Computed values

LDA gives the (110) rock-salt YBi surface (space group Fm-3m) (11.0 Å thick layer) a D(E) averaged from about 0.2 eV below to about 0.2 eV above EF of 0.340 states/eV per atom.

GGA-PBE predicts that MoGe (space group P6/mmm) has a formation energy per atom of 0.0 eV atom⁻¹.

LAK predicts that the (100) Al3PSb2 surface (space group Imm2) (6.3 Å thick layer) has an E_vac − E_CBM of 5.0 eV.

PBE+D3 gives Al5PAs4 (space group R3m) (remark: doubtful: it includes the strain energy of another functional's geometry) a formation energy per atom of -0.5 eV atom⁻¹.

GGA-PBE gives the (100) W2FeB2 surface (space group Immm) (9.5 Å thick layer) (remark: doubtful) a D(E) averaged from about 0.2 eV below to about 0.2 eV above EF of 0.718 states/eV per atom, a spin polarization near the Fermi level of -20.76 % and a maximum spin magnetic moment on a single atom of 2.354 μB.

GGA-PBE gives an O dopant on a F site (OF) (next to 1 Hg) in Cs2HgF4 (space group I4/mmm) (1 in every 20, with -1.5% equibiaxial strain parallel to (001) in the ordered crystal's frame) a M_tot per cell of 1 μB and a maximum spin magnetic moment on a single atom of 0.405 μB.

GGA-PBEsol predicts that a neutral Si-on-Sn antisite in GeSi2C2Sn (space group P3m1) (24-atom cell) has a D(E) averaged from about 0.4 eV below to about 0.4 eV above EF of 0.132 states/eV per atom.

GGA-PBEsol gives LaMn2Si2 (space group I4/mmm) (biaxially strained by -1.5% in the (001) plane) a unit cell dimension a of 3.907 angstrom and a c-axis lattice parameter of 10.65 angstrom. Experiment gives unstrained LaMn2Si2 (I4/mmm) a = 4.116, c = 10.615 Å (295 K, powder X-ray diffraction).

GGA-PBE predicts that a Sb dopant on a Cd site (SbCd) (site 2 of 4) in Mg2Cd4Se3Te3 (space group P3m1) (1 out of 12) (remark: doubtful: it includes the strain energy of another functional's geometry) has a substitution energy of 2.1 eV.

HSEsol gives a neutral Mg monovacancy (VMg) in MgNiF4 (space group Cmmm) (24-atom host supercell) a calculated E_LUMO − E_HOMO of 0.422 eV.

GGA-PBEsol predicts that the (100) surface of Au3In (space group Pmmn) (9.4 Å film) (remark: doubtful: it includes the strain energy of another functional's geometry) has a surface energy per unit area of 0.8 J/m^2.

LAK predicts that a Se dopant on a P site (SeP) in CdZnPF (space group P-6m2) (1 out of 8) (remark: doubtful: the cell isn't fully relaxed) has a D(E) averaged from about 0.4 eV below to about 0.4 eV above EF of 0.047 states/eV per atom.